First-principles data

| Formula | Space group | Case | Functional | Remark | Result | experiment |
|---|---|---|---|---|---|---|
| monoclinic CaO₆Pt₃ | C2/m | - | HSE06 | - | theoretical least direct gap 1.93 eV | - |
| tetragonal vanadium(V) oxide | I4/mmm | - | HSE06 | - | theoretical band gap 1.07 eV | V2O5 (orthorhombic Pmmn): optical gap 2.11 eV (powder, 300 K, UV-vis diffuse reflectance) |
| ReB3 | P-6m2 | gap: HSE06 | r2SCAN, with independent particles | - | thickness for an optical density of 3 at 193 nm 62 nm; film's refractive index n at 193 nm 2.26; film's extinction coefficient k at 193 nm 1.67 | - |
| triclinic F₁₆K₇NaNb₈O₁₆ | P1 | - | r2SCANh | - | lowest optical vibration at Γ 35 cm⁻¹; highest vibration at Γ, with the longitudinal shift 981 cm⁻¹ | - |
| monoclinic Ca₂Hf₃O₁₄Ti₃ | C2/c | - | Meep, on r2SCAN with the gap of HSE06 | - | wire-grid extinction ratio at 193 nm 24.7 dB; wire-grid transmittance at 193 nm 34 % | - |
| rhombohedral BC₂N | R3m | carriers: holes | full matrix elements in PBEsol, on HSE06's bands | - | hole mobility from full matrix elements 1500 cm²/(V s) | - |
| monoclinic silica | C2/c | temperature: 300 | Boltzmann equation in PET-MAD, on a structure that the potential relaxed and DFT didn't | - | share of the lattice thermal conductivity that is tunnelling between modes at 300 K by the Boltzmann equation in a learned potential 9.00 %; share of the heat-carrying phonons' scattering that is by four-phonon collisions at 300 K by the Boltzmann equation in a learned potential 16.0 %; free path beyond which half of the heat is carried at 300 K by the Boltzmann equation in a learned potential 13.2 nm; lattice thermal conductivity along a at 300 K by the Boltzmann equation in a learned potential 6.62 W/(m K); lattice thermal conductivity along b at 300 K by the Boltzmann equation in a learned potential 5.14 W/(m K); lattice thermal conductivity along c at 300 K by the Boltzmann equation in a learned potential 7.71 W/(m K) | SiO2 (low quartz, P3121): thermal conductivity 6.2 W/(m K) (single crystal, in the basal plane, 298 K); SiO2 (quartz, P3121): thermal conductivity 12.1 W/(m K) (single crystal, along c, 298 K) |
| tetragonal K₄MnO₁₄V₄Zn | P-4 | - | r2SCAN+U | the magnetic order is undecided | largest atomic moment 4.01 μB; magnetisation 0.14 T; lead of parallel spins over the best other order 0.0 meV per magnetic atom | - |